Simulation summary

crystal & symmetry & system & theory & remark & result & measured \\
\hline
W3Nb2 & I4/mmm & - & PET-OMAD-S (machine-learned potential) & - & shear modulus (Hill average) 82.46 GPa; Young's modulus (Hill average) 220.7 GPa; elastic constant C11 351.9 GPa; elastic constant C12 174.8 GPa; elastic constant C13 164.1 GPa; elastic constant C33 339.7 GPa & - \\
Zr4Fe6AlSb & P-3m1 & ferromagnetic & LDA & - & volume 14 Å³/atom & - \\
BiFeO3 (bismuth ferrite) & P4mm & - & LDA & - & net moment 0.0 μB/atom & BiFeO3 (perovskite): saturation moment per atom = 0.01 μB (in a saturating field, 5 K, weak ferromagnetism of canted antiferromagnet, epitaxial film, SQUID magnetometry) \\
SnSi7C5Ge3 & Pm & +0.75% (010) biaxial strain & PBEsol & - & lattice constant a 6.177 Å; lattice constant b 3.159 Å; lattice constant c 11.54 Å; density 4.465 g/cm³; mean distance to the nearest neighbour 2.018 Å; shortest distance from Ge to its first shell of neighbours 2.281 Å & - \\
Zr2AlN & P63/mmc & +2.4% biaxial strain in the (0001) plane, other dimensions held & PBE & - & calculated band gap 0.0 eV & - \\
Zr3GeO8 & Amm2 & - & r2SCAN & - & mean electron mass 0.76 m_e & - \\
ordered In0.25Ga0.375Al0.375N & Pm & - & PBE0@PBE & - & calculated band gap 3.3 eV & - \\
PtPb4 & Ccce & - & LDA & - & volume 26 Å³/atom & PtPb4 (P4/nbm): volume = 26.55 Å³/atom (diffraction) \\
BaSr2Cr6O12 & P-6 & - & PBE+U & - & lattice constant a 9.556 Å; lattice constant c 3.135 Å & - \\
ordered Ge0.25Si0.75O2 & C2 & uniaxially strained by -1.2% along [010] & PBEsol & - & lattice constant a 7.124 Å; lattice constant b 7.025 Å; lattice constant c 7.006 Å; density 2.699 g/cm³; mean distance to the nearest neighbour 1.634 Å; shortest distance from O to its first shell of neighbours 1.619 Å & - \\
Cd2Zn3Se3Te2 & R3m & - & MACE-MPA-0 (machine-learned potential) & - & elastic constant C44 14.12 GPa; Poisson's ratio (Hill average) 0.328; longitudinal speed of sound in a polycrystal 3.533 km/s; transverse speed of sound in a polycrystal 1.789 km/s; elastic Debye temperature 195.0 K & - \\
LuAl3 & Pm-3m & at the lattice parameters of ScAl3 & PBE & - & mean distance to the nearest neighbour 2.904 Å; mean distance from the Lu site to its 12 nearest neighbours 2.904 Å & - \\
NaLiO & P63/mmc & - & MACE-MPA-0 (machine-learned potential) & - & energy of formation -1.5 eV/atom & - \\
ordered In0.5Ga0.5N & Pmn2_1 & - & PBEsol & - & volume 13 Å³/atom & - \\
Fe3Co3Ga2C & P4mm & - & PBEsol & - & net moment 0.8 μB/atom & - \\
MgZn5O6 & P31m & -2.25% (0001) biaxial strain & optB88-vdW & - & calculated smallest direct gap 1.105 eV & - \\
PbFe2HfO6 & R3 & - & PBEsol & - & net moment 0.0 μB/atom & - \\
LaOCl & P4/nmm & - & GW (G0W0@PBE) & - & calculated smallest direct gap 6.745 eV & - \\
ordered Ba0.5Sr0.5TiO3 & Pm & +2.4% (001) biaxial strain & PBE0 & - & calculated band gap 4.0 eV & Ba0.5Sr0.5TiO3 (alloy, Pm-3m): optical gap = 3.2 eV (film, spin-coated at 8000 rpm on Si(100), annealed 850 C, reflectance Tauc plot) \\
W4S5Se3 & Cm & +0.5% uniaxial strain along [001] & PBE+D3(BJ) & - & lattice constant a 25.40 Å; lattice constant b 3.196 Å; lattice constant c 5.567 Å; density 8.529 g/cm³; mean distance to the nearest neighbour 2.441 Å; shortest distance from W to its first shell of neighbours 2.402 Å & - \\
anatase titanium dioxide & I4_1/amd & - & GW (G0W0@PBE) & - & calculated band gap 3.6 eV & band gap = 3.2 eV (anatase, bulk) \\
WTe2 (tungsten ditelluride) & - & nanosheet, strained +0.8% along both in-plane axes & Stillinger-Weber (force field) & - & energy relative to the unstrained cell 1.501 meV/atom; mean in-plane stress, positive in tension 0.803 N/m & - \\
BiGaPAs & P3m1 & - & PBEsol & - & energy of formation 0.0 eV/atom & - \\
SbInSe2Te & R3m & - & PBE+D3 & doubtful: it includes the strain energy of another functional's geometry & energy of formation -0.3 eV/atom & - \\
wurtzite-derived Zn3WN4 & - & - & PET-OMat-S (machine-learned potential) & - & volume 13 Å³/atom & - \\
CoAlNi & P3m1 & - & SevenNet-0 (machine-learned potential) & - & shear modulus (Hill average) 57.70 GPa; Young's modulus (Hill average) 154.7 GPa; elastic constant C11 265.7 GPa; elastic constant C12 136.7 GPa; elastic constant C13 97.61 GPa; elastic constant C33 262.1 GPa & - \\
ZnGaPS & R3m & -1% (0001) biaxial strain & WC & - & volume 20 Å³/atom & - \\
ScHfN2F & P-6m2 & - & PET-MAD-S 1.6 (machine-learned potential) & without LO-TO splitting & top optical phonon 785 cm-1 & - \\
PtCoNiSi6 & Imm2 & - & PET-OMat-S (machine-learned potential) & - & shear modulus (Hill average) 42.92 GPa; Young's modulus (Hill average) 118.4 GPa & - \\
LiGa & Fd-3m & - & r2SCAN & - & volume 15 Å³/atom & volume = 14.67 Å³/atom (diffraction) \\
GaAlO3 & Cm & +1% biaxial strain in the (001) plane, other dimensions held & PBE & - & mean electron mass 0.30 m_e & - \\
In2O (indium suboxide) & Pn-3m & - & rSCAN & - & density of states within about 0.2 eV of the Fermi level 0.416 states/eV per atom & - \\